Calculated properties

crystal; symmetry; case; measured; functional; remark; result
GeO4Zr; No. 88; -; -; SCAN; -; effective mass of electrons 0.90 m_0
ScAlIn2; P4/mmm; -; -; DFT (PBEsol); -; bulk modulus 73 GPa
rock-salt BrNa; -; -; BrNa (Fm-3m): highest zone-centre phonon = 135 cm⁻¹ (film, far-infrared transmission); DFT (PBEsol); without LO-TO splitting; maximum zone-center phonon frequency (no LO-TO splitting) 138 cm⁻¹
ScInN2; P-4m2; -1.2% uniaxial strain along [001]; -; DFT (PBE); -; "strain-induced change in total energy 0.482 meV per atom; uniaxial stress (tension positive) -0.819 GPa"
delafossite CuGaO2; R-3m; -1% biaxial strain in the (0001) plane; -; DFT (PBEsol); -; "strain-induced change in total energy 2.116 meV per atom; avg. in-plane stress (+ = tension) -2.995 GPa"
sphalerite-type CdSe; -; +0.8% (001) biaxial strain; unstrained CdSe (P63mc): volume = 28.05 Å³/atom (diffraction); DFT (PBEsol); -; average volume per atom 28.4 Å³/atom
L10 IrNb; -; -; a = 2.848, c = 3.863 Å (diffraction), density = 15.2 g/cm³ (L1_0); DFT (PBEsol); -; "a 2.839 Å; cell parameter along the c axis 3.852 Å; density 15.25 g/cm³; mean nearest-neighbour distance 2.782 Å"
rock-salt ILi; -; -; volume = 27.00 Å³/atom (diffraction); PET-OMAD-S (machine-learned potential); -; average volume per atom 25.7 Å³/atom